Computed values

Experimentally, MgTa2O6 (P42/mnm) has a band gap of 4.28 eV (absorption edge in optical transmission). r²SCAN+SOC gives MgTa$_{2}$O$_{6}$ [No. 136] a computed minimum direct energy gap of 3.441 eV.